First-principles data

Q: What does r2SCAN meta-GGA give for NiAs-type ScTe (No. 194)?
A: The V/N is 26 Å³/atom.

Q: What does PET-OMat-S (machine-learned potential) give for tetragonal TaTiMoRh (No. 99)?
A: The V/N is 16 Å³/atom.

Task: estimate the HSE06 hybrid DFT result for In2GaAlP3As (Cm).
Answer: V/N 24 Å³/atom

Q: What does SCAN give for cubic LiTaRuGe (No. 216)?
A: The V/N is 14 Å³/atom.

Task: estimate the r2SCAN meta-GGA result for tetragonal FeRh2In (No. 123) (at 6 GPa).
Answer: V/N 15 Å³/atom

Task: estimate the SevenNet-l3i5 (machine-learned potential) result for Li2Zn2AsP (Cm) (-1.2% uniaxial strain along [100]).
Answer: V/N 16 Å³/atom

Task: estimate the HSE06+D3 result for BS (Fmm2).
Answer: V/N 14 Å³/atom

Q: What does HSE06 hybrid DFT give for orthorhombic VPd2 (No. 63) (remark: doubtful)?
A: The V/N is 15 Å³/atom.
Experiment gives VPd2 (Immm) a volume of 14.18 Å³/atom (diffraction).

Q: What does r2SCAN meta-GGA give for tetragonal AuAlS2 (No. 84)?
A: The V/N is 27 Å³/atom.

Task: estimate the vdW-DF3-opt1 result for tetragonal Rb2TeCl6 (No. 87).
Answer: V/N 28 Å³/atom
Measurements on Rb2TeCl6 (Fm-3m) find a volume of 29.77 Å³/atom (diffraction).

Task: estimate the SCAN result for hexagonal PtCd5 (No. 187).
Answer: V/N 20 Å³/atom

Task: estimate the HSE06 hybrid DFT result for monoclinic Y3Lu5O4 (No. 5).
Answer: V/N 19 Å³/atom

Q: What does mBEEF give for CaMg5Sb4 (P-3m1)?
A: The V/N is 27 Å³/atom.

Q: What does SCAN give for cubic TaRuAs (No. 216) (+3% biaxial strain in the (111) plane)?
A: The V/N is 18 Å³/atom.

Q: What does GGA-PBEsol give for monoclinic WNiPt3 (No. 8)?
A: The V/N is 14 Å³/atom.

Q: What does r²SCAN+rVV10 give for tetragonal HfCo2B2 (No. 139)?
A: The V/N is 10 Å³/atom.

Q: What does r2SCAN meta-GGA give for monoclinic BaZrAsPO8 (No. 8) (-1.6% biaxial strain in the (001) plane)?
A: The V/N is 15 Å³/atom.

Task: estimate the GGA-PBEsol result for rhombohedral Sc4S (No. 166) (at 0.5 GPa).
Answer: V/N 22 Å³/atom

Q: What does HSE06 hybrid DFT give for Ba2IrNiO6 (Fm-3m)?
A: The V/N is 13 Å³/atom.

Q: What does PET-OMat-S (machine-learned potential) give for monoclinic Sr2Ni2Ru2Si3Ge (No. 5) (+0.75% biaxial strain in the (001) plane)?
A: The V/N is 18 Å³/atom.

Task: estimate the r2SCAN meta-GGA result for Rb4HCl2Br (P2/m) (-0.5% uniaxial strain along [100]).
Answer: V/N 36 Å³/atom

Task: estimate the HSE06 hybrid DFT result for A15 V3Si (Pm-3n) (-2% uniaxial strain along [110]).
Answer: V/N 13 Å³/atom
In experiments on unstrained V3Si (Pm-3n), the volume is 13.24 Å³/atom (diffraction).

Task: estimate the r2SCAN meta-GGA result for orthorhombic InGa6P7 (No. 44) (+1.6% biaxial strain in the (001) plane).
Answer: V/N 21 Å³/atom

Q: What does HSE06 hybrid DFT give for orthorhombic La3Y3Zn3Mg2Al (No. 44)?
A: The V/N is 27 Å³/atom.